Simulation summary

MnCrTi₂O₆ (P1, #1)
functional: r2SCAN+U
largest atomic magnetic moment: 4.11 μ_B
magnetization: 0.11 T
energy advantage of parallel spin alignment over the best alternative arrangement: -55 meV per magnetic atom

Cu5V2O10 (C2/m)
functional: r2SCAN
largest atomic magnetic moment: 0.65 μ_B
magnetization: 0.00 T

NaRuO₃ (R3̄, #148)
functional: r2SCAN
largest atomic magnetic moment: 1.40 μ_B
magnetization: 0.00 T
energy advantage of parallel spin alignment over the best alternative arrangement: -207 meV per magnetic atom

AgRuO₃ (R3̄, #148)
functional: r2SCAN
largest atomic magnetic moment: 1.34 μ_B
magnetization: 0.00 T
energy advantage of parallel spin alignment over the best alternative arrangement: -132 meV per magnetic atom

MnPdBe₂ (Fm3̄m, #225)
functional: r2SCAN
largest atomic magnetic moment: 3.49 μ_B
magnetization: 0.92 T
modulus of the electron spin polarization P(EF): 33 %
energy advantage of parallel spin alignment over the best alternative arrangement: 188 meV per magnetic atom

PdCrCl₆ (R3, #146)
functional: r2SCAN+U
remark: the magnetic order is undecided
largest atomic magnetic moment: 2.71 μ_B
magnetization: 0.12 T
energy advantage of parallel spin alignment over the best alternative arrangement: -18 meV per magnetic atom

Cr₂F₅ (C2/c, #15)
functional: r2SCAN+rVV10
largest atomic magnetic moment: 3.02 μ_B
magnetization: 0.00 T
energy advantage of parallel spin alignment over the best alternative arrangement: -10 meV per magnetic atom
measured: ordered moment = 2.66 μB (for Cr, 2 K, neutron powder diffraction)

MnBO4 (I-4)
functional: PBE
largest atomic magnetic moment: 1.44 μ_B
magnetization: 0.31 T
energy advantage of parallel spin alignment over the best alternative arrangement: 0.0 meV per magnetic atom

Fe3F8 (P-1)
functional: r2SCAN+U
largest atomic magnetic moment: 4.05 μ_B
magnetization: 0.33 T
energy advantage of parallel spin alignment over the best alternative arrangement: -73 meV per magnetic atom

Ba2Ac3As4 (C2/m)
functional: r2SCAN
largest atomic magnetic moment: 0.04 μ_B

CaCrAs (Pnma, #62)
functional: r2SCAN
largest atomic magnetic moment: 3.69 μ_B
magnetization: 0.00 T
modulus of the electron spin polarization P(EF): 0.0 %
energy advantage of parallel spin alignment over the best alternative arrangement: -265 meV per magnetic atom

Cs₂KRuF₆ (Fm3̄m, #225)
functional: r2SCAN
largest atomic magnetic moment: 0.64 μ_B
magnetization: 0.06 T
energy advantage of parallel spin alignment over the best alternative arrangement: 0.0 meV per magnetic atom